Compound  Space group  Case  Method  Remark  Result  observed
Sc2Zn2CP2  P-6m2  biaxial ε_∥ = -3.6%, (0001) plane  PW91  doubtful: it includes the strain energy of another functional's geometry  energy relative to the unstrained cell 32.26 meV/atom  -
B1 HfN  -  -  r2SCAN+SOC  -  volume 11.6 Å³/atom  volume 11.53 Å³/atom (diffraction)
Ga2AlN3  I-4m2  -  DFT (LDA)  -  mean electron effective mass 0.23 m_e  -
MoReS6  P4/m  -  r2SCAN+rVV10  -  volume 20.4 Å³/atom  -
TmPrMn7P4  Pmn21  -  DFT-PBE  -  volume 14.3 Å³/atom  -
ZrSnSSe3  P3m1  biaxial ε_∥ = +1.2%, (0001) plane  r2SCAN+rVV10  -  volume 25.8 Å³/atom  -
MnFeCo  P3m1  +2.4% uniaxial strain along [11-20]  DFT (LDA)  -  net magnetic moment 0.00 μB/atom  -
Ag3Na5O4  I4/mmm  -  optB88-vdW  -  mean electron effective mass 0.67 m_e  -
tistarite (Ti2O3)  -  -  DFT (LDA)  doubtful  density of states within about 0.2 eV of the Fermi level 0.393 states/eV per atom  -
VFe  Pm-3m  -  revPBE  -  density of states within about 0.2 eV of the Fermi level 1.177 states/eV per atom; mean Fermi velocity 3.040 10⁵ m/s; spin polarisation near the Fermi level 57.51 %; largest spin moment on one atom 1.371 μB  ordered moment 1.14 μB (CsCl type, ordered, for Fe, approximate, derived from sublattice moments of 80% ordered sample)
YSc2InN4  P4mm  -2.25% biaxial strain parallel to (001), zero out-of-plane strain  DFT-r2SCAN  -  lowest optical phonon at the zone centre (negative if imaginary) 116.8 cm⁻¹  -
AgSrAsS3  Cc  -  PW91  -  mean electron effective mass 0.68 m_e  -